Simulation summary

LiCaAlF6 (P6322, no. 182) was studied in r2SCAN, where its magnetic moment equals 0.0 μ_B/atom.
Within r2SCAN+U, Fe3V3Mo2O18 (P21/m, no. 11) is found to have an atomic volume of 19 Å3/atom.
TiNbNi6 (P63/mmc) was studied in r2SCAN, where its atomic volume equals 12 Å3/atom.
In the lab, BaCO3 (Pnma) shows a density of 4.31 g/cm³ (witherite, listed as specific gravity). witherite (BaCO3) was studied in PBE, where its density equals 4.06 g cm⁻³, its decomposition energy (negative if stable) equals 37 meV atom⁻¹ and its cohesive energy of the solid equals 6.07 eV atom⁻¹.
K2Pb2Si2O9 (Cmcm, no. 63) was studied in r2SCAN, where its atomic volume equals 15 Å3/atom.
Within PBE, AlHfTaO6 (C2/m) is found to have a density of 6.99 g cm⁻³, a decomposition energy (negative if stable) of 81 meV atom⁻¹ and a cohesive energy of the solid of 7.10 eV atom⁻¹.
Within r2SCAN, Ti3VC2Sb2 (P3m1, no. 156) is found to have a density of 6.60 g cm⁻³, a decomposition energy (negative if stable) of 24 meV atom⁻¹, a cohesive energy of the solid of 5.56 eV atom⁻¹ and a Fermi-level density of states of 0.43 per eV per atom.
In the lab, Ge (Fd-3m) shows a volume of 22.64 Å³/atom (298 K, diffraction). Within r2SCAN, Ge (P-6m2) (no spin) is found to have an atomic volume of 23 Å3/atom.
Mn3OsO6 (R3, no. 146) was studied in r2SCAN+rVV10, where its heat of formation equals -1.8 eV atom⁻¹.
Within r2SCAN, Lu2TiO5 (C2/c) is found to have a magnetic moment of 0.0 μ_B/atom.
TlBi2BS5 (P21/m, no. 11) was studied in HSE06, where its theoretical bandgap energy equals 1.9 eV.
Within r2SCAN+U fit to orders, Monte Carlo, Cs3Ni2I7 (I4/mmm, no. 139) (transition: Néel) is found to have a Néel temperature TN from a fit to the energies of magnetic orderings of 213 K.
MnTaO3F (C2/m, no. 12) was studied in r2SCAN+U, where its current spin polarization P (maximized over direction) equals 0.0 %, its largest altermagnetic band splitting equals 0.00 eV and its average altermagnetic spin splitting equals 0.000 eV.
As measured, NiMoO4 (C2/m) has an ordered moment of 1.62 μB (for Ni, 1.5 K, neutron powder diffraction). Within r2SCAN+U, NiMoO4 (C2/m, no. 12) (remark: the magnetic order is undecided) is found to have a largest local moment of 1.71 μB, a volume magnetization μ0M of 0.30 T and an energetic preference for ferromagnetism over the lowest-lying alternative ordering of 0.0 meV per magnetic atom.
VTcBr6 (P31m, no. 157) was studied in r2SCAN+U+rVV10, where its magnetic moment equals 0.0 μ_B/atom.
LaOs2Si2 (I4/mmm, no. 139) was studied in PBE, where its bulk modulus B equals 135 GPa.
Bi2Ge2SbTe5 (R-3m, no. 166) was studied in r2SCAN+D4, where its atomic volume equals 31 Å3/atom.
Within r2SCANh, LiNbO3-type PbZnO3 (R3c, no. 161) is found to have a heat of formation of -1.2 eV atom⁻¹.
LaFeMoO6 (P21/m) was studied in r2SCAN+U, where its theoretical minimum vertical gap between the valence and conduction bands equals 2.10 eV.
Within r2SCAN+rVV10, OsSb2Te (C2, no. 5) is found to have a decomposition energy (negative if stable) of 9 meV atom⁻¹.
LuO(OH) (Pca21, no. 29) was studied in HSE06, where its theoretical bandgap energy equals 6.0 eV.
CoGaAl2O6 (R3, no. 146) was studied in r2SCAN+U, where its theoretical bandgap energy equals 3.3 eV.
Within r2SCAN, TaRh3H (Pm-3m, no. 221) is found to have a bulk modulus B of 282 GPa.
NdMg3 (P63/mmc, no. 194) was studied in PBE, where its density equals 3.39 g cm⁻³, its decomposition energy (negative if stable) equals 52 meV atom⁻¹ and its Fermi-level density of states equals 1.06 per eV per atom.